First-principles data

With r2SCAN, we obtain for K2FeSe2 (Ibam) (remark: doubtful) a mean electron mass of 1.76 m_e.
With r2SCAN, we obtain for BaBiSe$_{2}$F (P4/nmm, tetragonal) (+1.5% strain applied along the [110] axis) a mean electron mass of 0.16 m_e.
Calculations on triiron tetraselenide (C2/m, monoclinic) (-1% strain applied along the [100] axis) with PBEsol yield a computed band gap of 0.0 eV. Measurements on unstrained Fe3Se4 (C2/m) find a band gap of 0 eV (metallic, no gap).
With PBEsol, we obtain for CdZn5SSe5 (P3m1) (-2.4% uniaxial strain along [11-20], other dimensions held) a hole mass (harmonic mean over directions) of 0.279 m_e, an energy relative to the unstrained cell of 4.609 meV/atom and a uniaxial stress, positive in tension of -2.512 GPa.
With r2SCAN, we obtain for SrCuO2 (Cmcm) a lattice constant a of 3.598 Å, a lattice constant b of 16.20 Å, a lattice constant c of 3.930 Å, a density of 5.310 g/cm³, a mean distance to the nearest neighbour of 2.043 Å and a shortest distance from Cu to its first shell of neighbours of 1.893 Å. Experimentally, it has a = 3.574, b = 16.332, c = 3.911 Å (orthorhombic, zigzag Cu-O chains, powder X-ray diffraction, on the paper's own axes) and a density of 5.32 g/cm³ (single crystal, X-ray density).
With r2SCAN, we obtain for AgAlTe2 (I-42d) (+1.5% biaxial strain in the (100) plane) a mean electron mass of 0.14 m_e.
Calculations on BaCu$_{4}$P$_{2}$ (R$\bar{3}$m, rhombohedral) ((0001) biaxial strain, ε$_{∥}$ = -3%, ε$_{⊥}$ = 0) with r2SCAN (remark: doubtful) yield an energy relative to the unstrained cell of 25.06 meV/atom.
With PBEsol, we obtain for Sr$_{3}$Sc$_{2}$O$_{6}$ (I4/mmm, tetragonal) (+4.5% shear, axes [100] and [001]) a computed band gap of 2.6 eV.
With SevenNet-0 (machine-learned potential), we obtain for ScPd$_{2}$Ga$_{7}$ (I4/mmm, tetragonal) a shear modulus (Hill average) of 15.19 GPa, a Young's modulus (Hill average) of 42.92 GPa, an elastic constant C11 of 113.0 GPa, an elastic constant C12 of 54.90 GPa, an elastic constant C13 of 76.44 GPa and an elastic constant C33 of 101.4 GPa.
With WC, we obtain for Ca$_{2}$LaPt$_{2}$PdGa$_{3}$ (Amm2, orthorhombic) (at 6 gigapascals) a density of states within about 0.2 eV of the Fermi level of 0.534 states/eV per atom.
With HLE17, we obtain for GaAl$_{3}$SbAs$_{3}$ (P3m1, trigonal) a computed band gap of 0.3 eV.
Calculations on Sc6PtS2 (P-62m) with r2SCAN+SOC yield an energy of formation of -1.1 eV/atom.
With LAK, we obtain for W$_{2}$RuPt (Pmmm, orthorhombic) (remark: doubtful: it includes the strain energy of another functional's geometry) an energy of formation of -0.1 eV/atom.
With PET-MAD-S 1.6+D3(BJ) (machine-learned potential), we obtain for C$_{4}$HN$_{5}$ (P2$_{1}$/c, monoclinic) (+1.6% (010) biaxial strain) a volume of 13 Å³/atom. Experiment gives unstrained C4HN5 (P21/c) a volume of 12.72 Å³/atom (200 K, diffraction).
With rev-vdW-DF2, we obtain for CN$_{6}$O (Pnma, orthorhombic) ((001) biaxial strain, ε$_{∥}$ = +2.25%, ε$_{⊥}$ = 0) (remark: doubtful: the pseudopotential, basis or grid may have caused an error) an energy relative to the unstrained cell of 0.198 meV/atom and a mean in-plane stress, positive in tension of 0.491 GPa.
Calculations on calcium pyrotantalate (Fd$\bar{3}$m, cubic) (uniaxial ε_[110] = +1%, ε$_{⊥}$ = 0) with PET-OMAD-S (machine-learned potential) yield an energy relative to the unstrained cell of 1.112 meV/atom and a uniaxial stress, positive in tension of 2.777 GPa.
With r2SCAN, we obtain for TiW$_{5}$Al$_{2}$ (P$\bar{4}$m2, tetragonal) a density of 13.76 g/cm³, a mean distance to the nearest neighbour of 2.553 Å, a lattice constant a of 5.003 Å, a lattice constant c of 4.924 Å and a mean distance from the W site to its 14 nearest neighbours of 2.891 Å.
With HSE06, we obtain for strontium orthostannate (P4$_{2}$/ncm, tetragonal) an onset of strong absorption (10 per μm) of 5.666 eV, a reflectance at 589 nm of 8.677 %, a refractive index at 589 nm of 1.835, an extinction coefficient at 589 nm of 0.000, a refractive index at 193 nm of 2.177 and an extinction coefficient at 193 nm of 0.231.
Calculations on TiV$_{2}$Mo (Immm, orthorhombic) with MACE-MPA-0 (machine-learned potential) yield an energy of formation of -0.1 eV/atom.
With r2SCAN, we obtain for TaGe (Fm-3m) a density of states within about 0.2 eV of the Fermi level of 0.581 states/eV per atom, a mean Fermi velocity of 6.214 10⁵ m/s, a shear modulus (Hill average) of 73.64 GPa, a Young's modulus (Hill average) of 192.1 GPa, an elastic constant C11 of 391.9 GPa and an elastic constant C12 of 49.43 GPa.
Calculations on orthorhombic barium disilicide (at 2 gigapascals) with r2SCAN yield a lattice constant a of 8.842 Å, a lattice constant b of 6.648 Å, a lattice constant c of 11.42 Å, a density of 3.830 g/cm³, a mean distance to the nearest neighbour of 2.707 Å and a shortest distance from Ba to its first shell of neighbours of 3.344 Å. As measured, BaSi2 (Pnma) has a = 8.92, b = 6.75, c = 11.57 Å (diffraction, on the paper's own axes). As measured, BaSi2 (orthorhombic BaSi2 type, Pnma) at ambient pressure has a density of 3.68 g/cm³.
Calculations on Ti$_{5}$Mo$_{6}$Cu (Immm, orthorhombic) with EAM (force field) yield a volume of 16 Å³/atom.
With r2SCAN, we obtain for Au$_{2}$Al$_{3}$Zn (Pn$\bar{3}$m, cubic) a volume of 18 Å³/atom.
With PBEsol, we obtain for Hf$_{4}$Ir (Ibam, orthorhombic) an energy of formation of -0.3 eV/atom.
With r2SCAN+D3(BJ), we obtain for C$_{10}$H$_{4}$Br$_{2}$N$_{4}$S$_{4}$ (P2$_{1}$/c, monoclinic) (at 4 gigapascals) a lattice constant a of 10.75 Å, a lattice constant b of 6.112 Å, a lattice constant c of 9.839 Å, a density of 2.578 g/cm³, a mean distance to the nearest neighbour of 1.343 Å and a shortest distance from S to its first shell of neighbours of 1.547 Å. Experimentally, C10H4Br2N4S4 (P21/c) has a = 11.234, b = 6.05, c = 11.38 Å (single crystal, 296 K, single-crystal X-ray diffraction, on the paper's own axes).
Calculations on C$_{8}$H$_{24}$In$_{2}$N$_{2}$ (P2$_{1}$/c, monoclinic) with DD-RSH-CAM yield a computed band gap of 7.6 eV.
With PET-OMat-S (machine-learned potential), we obtain for ZrZnPbAl (Pmmm, orthorhombic) a shear modulus (Hill average) of 29.72 GPa, a Young's modulus (Hill average) of 79.06 GPa, a Poisson's ratio (Hill average) of 0.330, a longitudinal speed of sound in a polycrystal of 3.806 km/s, a transverse speed of sound in a polycrystal of 1.916 km/s and an elastic Debye temperature of 235.5 K.
Calculations on Rh$_{2}$Ga$_{2}$Sn (P$\bar{3}$m1, trigonal) with SG4 yield a density of states within about 0.2 eV of the Fermi level of 0.532 states/eV per atom.
Calculations on In$_{3}$Al$_{2}$P$_{4}$As (Imm2, orthorhombic) with r2SCAN yield a shear modulus (Hill average) of 39.33 GPa, a Young's modulus (Hill average) of 100.3 GPa, a Poisson's ratio (Hill average) of 0.276, a Vickers hardness (empirical estimate) of 5.939 GPa and a longitudinal speed of sound in a polycrystal of 5.537 km/s.
Calculations on Ba2CoAuN (P4/mmm) (-0.5% biaxial strain in the (001) plane) with MGGAC yield a density of states within about 0.2 eV of the Fermi level of 0.444 states/eV per atom.
Calculations on Cs$_{6}$RbKHg$_{4}$P$_{4}$ (Cm, monoclinic) with HSE06 (remark: doubtful) yield a hole mass (harmonic mean over directions) of 1.436 m_e.
With LDA, we obtain for Mn7Pb (Fm-3m) (on the lattice of Mn7Ge) a net moment of 2.1 μB/atom.